With LDA, we obtain for Hf₂CN in P4/mmm a mean density of states in a window of roughly ±0.4 eV centred on EF of 0.220 states/eV per atom and a HfN–HfC mixing energy (Fm3̄m endmembers as reference) of -59.06 meV atom⁻¹. Calculations on the (112̄0) face of YScAlN₃ in P3m1 (9.6 Å film) with PBE yield an ionization energy of 3.19 eV. Calculations on KNaNb2O6 in R3 with PBEsol yield a calculated band gap of 2.39 eV. With PBEsol+D3, we obtain for the (110) surface of 3C-SiC in F-43m (9.3 Å film, hydrogen-capped) a conduction band minimum below the vacuum level of 3.13 eV. Calculations on HfTiMo2C4 in C2/m with PBE (remark: without LO-TO splitting) yield a highest Γ-point phonon frequency of 712 cm-1. With PBEsol, we obtain for the (010) face of eta-AuSn₄ in Ccce (11.8 Å film) a workfunction of 4.08 eV. Calculations on a slab model of the (110) surface of AlNi (about 10 Å thick, with Sn for the outermost Al) with PBE yield a mean nearest-neighbour distance of 2.481 Å, a separation of the outermost nuclei along the surface normal of 9.190 Å and a shortest interatomic distance between a substituted site and the remainder of the film of 2.588 Å. Calculations on the (111) surface of In in Im-3m (5.5 Å film) with PBE+D3(BJ) yield a workfunction of 4.08 eV. As measured, In (phase not stated) has a work function of 4.12 eV (polycrystal or average over low-index faces). With PET-OMAD-S+D3(BJ) (machine-learned potential), we obtain for ordered Bi₄Te₀.₅Se₂.₅ in P2/m an E_form of -0.25 eV/atom. With PBE, we obtain for the (101) face of θ-Al₂Cu in I4/mcm (3.7 Å film) a mean density of states in a window of roughly ±0.2 eV centred on EF of 0.524 states/eV per atom. With PBE, we obtain for a Mn dopant on a Fe site (MnFe) in iron palladium (FePd) in R3̄m (1 in 16) a cell length a of 2.730 Å, a lattice parameter c of 13.03 Å, an average of the 12 shortest interatomic distances from the doping site of 2.741 Å and a change in cell volume per atom of 0.575 %. Calculations on the (110) face of disilicon dinitride oxide (Si₂N₂O) in Cmc2₁ (4.7 Å film) with HSE06@PBE yield a calculated band gap of 4.87 eV. Calculations on a C dopant on an As site (CAs) in Ga₃BAs₄ in P4̄3m (1 in 16) with PBE (remark: doubtful) yield a substitution energy of 2.00 eV. Calculations on a slab model of the (112̄0) surface of ordered Cs₀.₅Rb₀.₅I (about 11 Å thick ({110} on the underlying cubic axes), with K for the outermost Rb) with PBE yield a calculated band gap of 3.43 eV. With PBE, we obtain for the (100) face of W₄BO in I4̄m2 (8.7 Å film) a calculated band gap of 0.00 eV. Calculations on the (010) face of alpha′-gallium sesquisulfide in Cc (13.1 Å film) with PBEsol yield an ionization energy of 6.15 eV. With PBEsol, we obtain for a neutral vacancy on the Si sublattice (VSi) in NbSiC₂ in P6₃mc (32-atom cell, from the pure elements) an energy of formation of 4.56 eV. Calculations on PbAs₂O₆ in P3̄1m with PBE yield a highest phonon frequency at q = 0 for the cell used in the calculation of 693.0 cm-1. Calculations on the (100) face of tetragonal strontium hafnium oxide in I4/mcm (11.6 Å film) with PBEsol (remark: doubtful: it includes the strain energy of another functional's geometry) yield a surface energy σ of 1.30 J/m^2. Calculations on the (010) face of ordered NbAs₀.₅P₀.₅ in Cm (5.1 Å film) with PET-OMat-S (machine-learned potential) yield a surface energy σ of 2.33 J/m^2. With WC, we obtain for Mg₂Sc in P6₃/mmc a mean density of states in a window of roughly ±0.4 eV centred on EF of 1.070 states/eV per atom. Calculations on the (101̄0) face of In₃Al₃SbP₂As₃ in P31m (12.4 Å film) with PET-OMat-S (machine-learned potential) yield a surface energy σ of 0.48 J/m^2. With LDA, we obtain for the (100) face of LiAg₃ in I4/mmm (3.9 Å film) (remark: doubtful) a mean density of states in a window of roughly ±0.2 eV centred on EF of 0.197 states/eV per atom. Calculations on a 2D slab of WMoS₂Se₂ in Cm (3 layers) with PBE+D3(BJ) yield an ionization energy of 5.02 eV. Calculations on a Ge dopant on a Si site (GeSi) in ZnSiPAs in Cc (1 in 8) with PBEsol yield a cell length a of 7.755 Å, a unit cell dimension b of 7.763 Å, a lattice parameter c of 6.580 Å, an average of the 4 shortest interatomic distances from the doping site of 2.379 Å and a change in cell volume per atom of 0.618 %. Calculations on K₂MgCrF₆ in I4/mmm with LDA (remark: doubtful) yield a direction-averaged hole mass mh (harmonic mean) of 9.291 mₑ. With RPBE, we obtain for the (001) face of ordered TiGe₀.₅Si₁.₅ in P2/c (8.6 Å film) (remark: doubtful: it includes the strain energy of another functional's geometry) a surface energy σ of 1.55 J/m^2. With HSE06, we obtain for LiF2H in R-3m a calculated maximum bandgap in the neighbourhood of the Fermi energy of 10.35 eV and a calculated gap between the highest occupied and lowest unoccupied levels of 10.35 eV. With HSE06@PBE, we obtain for a 2D slab of BiSbTe₃ in R3m (3 layers) (remark: doubtful) an ionization energy of 4.83 eV. With PBE, we obtain for the (112̄0) face of ordered Ge₀.₂₅Si₀.₇₅ in R3m (5.8 Å film, hydrogen-capped) a calculated smallest valence-to-conduction band gap at the same k-point of 1.622 eV. Calculations on a 2D slab of W₂MoReSe₄S₄ with PBEsol (remark: doubtful) yield a mean density of states in a window of roughly ±0.4 eV centred on EF of 0.357 states/eV per atom and a spin polarisation near the Fermi level of 18.66 %. Calculations on B33 HfNi with PBEsol yield a cell length a of 3.214 Å, a unit cell dimension b of 9.704 Å, a lattice parameter c of 4.010 Å, a density of 12.60 g/cm3, a mean nearest-neighbour distance of 2.604 Å and a separation of the closest pair of atoms of 2.582 Å. Experimentally, HfNi (Cmcm) has a = 3.202, b = 9.758, c = 4.095 Å (polycrystal, 295 K, X-ray diffraction, on the paper's own axes).